| formula | space group | system | experiment | functional | remark | theoretical band gap [eV] |
|---|---|---|---|---|---|---|
| Fe6PtNi | Fm-3m, No. 225 | under biaxial strain of +2.25% in the (110) plane, other dimensions fixed | - | PBEsol+DMFT | - | 0.00 |
| ScTlS2 | R-3m | - | ScTlS2 (P63/mmc): band gap 1.51 eV (optical) | HISS | - | 1.43 |
| lanthanum yttriate | R-3, No. 148 | under biaxial strain of +1.5% in the (11-20) plane | - | rev-vdW-DF2 | - | 4.01 |
| W4Se3Te5 | Cm, No. 8 | - | - | rev-vdW-DF2 | - | 0.78 |
| SrSnO3 | P63mc | at 15 GPa | SrSnO3 (orthorhombic perovskite, Pnma) at ambient pressure: band gap 4.27 eV (indirect) | vdW-DF2 | - | 2.37 |
| C54 titanium disilicide | - | under +2.25% shear between [100] and [001] | unstrained TiSi2 (face-centred orthorhombic, Fddd): band gap 0 eV (a metal, no gap) | HSE12s | - | 0.00 |
| Nb2Ni3Si4 | P-3m1, No. 164 | - | - | DFT-HSE06 | - | 0.00 |
| AlSH | P1, No. 1 | keeping the GaSH lattice | - | DFT (LDA) | - | 1.86 |
| SrGaP2O8 | C2/m, No. 12 | - | - | OFR2 | - | 0.00 |
| KH3NBr | P2_1, No. 4 | - | - | DFT-HSE06 | - | 5.40 |
| full-Heusler TiFe2Ge | Fm-3m | - | - | DFT (LDA) | doubtful: the gap is so narrow that the bands may be crossed or inverted | 0.05 |
| Ag2HgGeSOTe2 | P1 | +1% biaxial strain in the (001) plane, other dimensions held | - | DFT-HSE06 | - | 0.29 |